DFT results

| Formula | Space group | System | Functional | V/N [Å³/atom] | experimental value |
|---|---|---|---|---|---|
| wurtzite GaN | - | +2.4% [112̄0] uniaxial strain | GFN1-xTB (tight binding) | 13 | unstrained GaN (P63mc): volume 11.52 Å³/atom (diffraction) |
| LiNbO3-type MgSiO₃ | - | at 6 gigapascals | r2SCAN meta-GGA | 8 | MgSiO3 (Pbca) at ambient pressure: volume 10.41 Å³/atom (diffraction) |
| Mg₂YZn₃ | P4/mmm | - | r2SCAN+SOC | 19 | - |
| Sn₃Ge₂CPb₂ | R3m | - | rev-vdW-DF2 | 30 | - |
| beta-CuCNS | P6₃mc | - | r2SCAN meta-GGA | 17 | CuCNS (Pbca): volume 16.53 Å³/atom (diffraction) |
| η-Mn₃N₂ | - | biaxially strained by -1.5% in the (001) plane | PET-OMat-S (machine-learned potential) | 9 | - |
| Na₂Te | P4/nmm | - | DFT-LDA | 28 | Na2Te (Fm-3m): volume 32.42 Å³/atom (diffraction) |
| CuAl | Pm3̄m | biaxially strained by +0.8% in the (001) plane | EAM (force field) | 12 | unstrained CuAl (C2/m): volume 14.03 Å³/atom (diffraction) |